DFT results

compound; space group; observed; method; computed band gap by HISS [eV]; computed excess of the least direct gap over the band gap by HISS [eV]
BeAg2GeO4; I-4; -; HISS; 3.10; 0.33
zinc-blende ZnS; F-43m; band gap = 3.84 eV (β, zincblende); HISS; 3.98; 0.00
Al2BeSiN4; Pc; -; HISS; 7.18; 0.14
Ga3SiCN3; Pm; -; HISS; 2.26; 0.00
Zn4MgO5; P3m1; Mg0.2Zn0.8O (wurtzite, P63mc): band gap = 3.58 eV (film, 300 K, UV-Vis transmittance and reflectance); HISS; 3.63; 0.00
GaCd2CuS4; I-42m; -; HISS; 2.43; 0.00
Ga2Te3; Cc; Ga2Te3 (defect zincblende, F-43m): band gap = 1.35 eV; HISS; 1.58; 0.23
zinc-blende GeSi; -; Si0.5Ge0.5 (alloy, amorphous): optical gap = 1.43 eV (film, hydrogenated a-Si,Ge:H, about 50 at.% Ge, magnetron sputtered, Tauc plot); HISS; 1.34; 1.75
stannite-type ZnCu2SiTe4; -; band gap = 1.47 eV (tetragonal); HISS; 1.31; 0.13